Calculated properties

cubic Rb2AgGdCl6 (space group Fm-3m) by r2SCAN+rVV10 -> atomic volume 29.8 Å³ per atom
WMoC (space group P31m) by r2SCAN -> atomic volume 12.4 Å³ per atom
Cr5Si3B (space group P63/mcm) by PBE -> atomic volume 11.1 Å³ per atom
triclinic CdS2O7 (cadmium disulfate) (space group P-1) by r2SCAN -> atomic volume 16.1 Å³ per atom
triclinic C6H4O2NCl (nitrochlorobenzene) (space group P1) by r2SCAN+D4 -> atomic volume 10.9 Å³ per atom; vs observed: volume = 11.08 Å³/atom (90 K, diffraction)
orthorhombic Li2CrN2 (space group Pna2_1) by r2SCAN -> atomic volume 9.9 Å³ per atom
orthorhombic Li2ZnF4 (space group Cmmm), NM calculation by r2SCAN+U -> atomic volume 10.3 Å³ per atom
cubic KTl3F6 (space group Fm-3m) by HSE06 -> atomic volume 20.4 Å³ per atom